DFT results

crystal & symmetry & system & theory & result & experiment \\
\hline
hexagonal NiTe & - & biaxially strained by -1.5% in the (0001) plane & PW91 & volume 18.2 Å³ per atom & unstrained NiTe (P63/mmc): volume = 18.15 Å³/atom (diffraction) \\
CdI2-type IrTe2 & - & uniaxially strained by +0.75% along [11-20] & PBE+D3(BJ) & volume 23.7 Å³ per atom & unstrained IrTe2 (C2): volume = 23.77 Å³/atom (100 K, diffraction) \\
Sr2VTaO6 & #123 & - & PET-OMat-S (machine-learned potential) & lowest optical phonon at the zone centre (negative if imaginary) -95.11 cm⁻¹ & - \\
ScInAlN3 & #44 & +2.4% axial strain along [001] at fixed cross-section & DFT-PBEsol & hole mass (harmonic mean over directions) 0.499 m_e; energy relative to the unstrained cell 7.151 meV/atom; uniaxial stress, positive in tension 9.251 GPa & - \\